Calculations on Mg2IrAl3 (space group P63/mmc) with DFT (PBEsol) (remark: without LO-TO splitting) yield a maximum zone-center phonon frequency (no LO-TO splitting) of 493 cm-1.
With r2SCAN meta-GGA, we obtain for Ag3As11 (space group Cm, no. 8) (remark: without LO-TO splitting) a maximum zone-center phonon frequency (no LO-TO splitting) of 271 cm-1.
Calculations on 1:2 ordered perovskite Ba3CaTa2O9 with HSE06 hybrid DFT (remark: without LO-TO splitting) yield a maximum zone-center phonon frequency (no LO-TO splitting) of 839 cm-1.
With DFT (PBEsol), we obtain for WC-type MoP (+2.4% uniaxial deformation along [1-100]) (remark: without LO-TO splitting) a maximum zone-center phonon frequency (no LO-TO splitting) of 408 cm-1. As measured, unstrained MoP (P-6m2) has a highest zone-centre phonon of 409 cm⁻¹ (single crystal, Raman at room temperature).
Calculations on TaVSn2 (space group I4mm, no. 107) (at 1 gigapascals) with PET-OMAD-S (machine-learned potential) (remark: without LO-TO splitting) yield a maximum zone-center phonon frequency (no LO-TO splitting) of 238 cm-1.
Calculations on Mg2Cd5STe6 (space group R3m) with r2SCAN meta-GGA (remark: without LO-TO splitting) yield a maximum zone-center phonon frequency (no LO-TO splitting) of 361 cm-1.
With DFT (PBEsol), we obtain for Nb4Cu (space group Fmmm) (remark: without LO-TO splitting) a maximum zone-center phonon frequency (no LO-TO splitting) of 227 cm-1.
With DFT (PBEsol), we obtain for AlB2-type TiB2 (space group P6/mmm) (remark: without LO-TO splitting) a maximum zone-center phonon frequency (no LO-TO splitting) of 901 cm-1.
With HISS, we obtain for NaBHfO4 (space group I-4, no. 82) (using the NaBTiO4 cell parameters) (remark: without LO-TO splitting) a maximum zone-center phonon frequency (no LO-TO splitting) of 986 cm-1.
With DFT (PBEsol), we obtain for Al3PAsSb (space group P3m1, no. 156) (remark: without LO-TO splitting) a maximum zone-center phonon frequency (no LO-TO splitting) of 433 cm-1.
With PET-MAD-S 1.6 (machine-learned potential), we obtain for Au4InSn3 (space group Pmm2, no. 25) (remark: without LO-TO splitting) a maximum zone-center phonon frequency (no LO-TO splitting) of 175 cm-1.
With r2SCAN meta-GGA, we obtain for Cu3Au-type MnPt3 (+2% (111) biaxial strain, out-of-plane dimension fixed) (remark: without LO-TO splitting) a maximum zone-center phonon frequency (no LO-TO splitting) of 193 cm-1.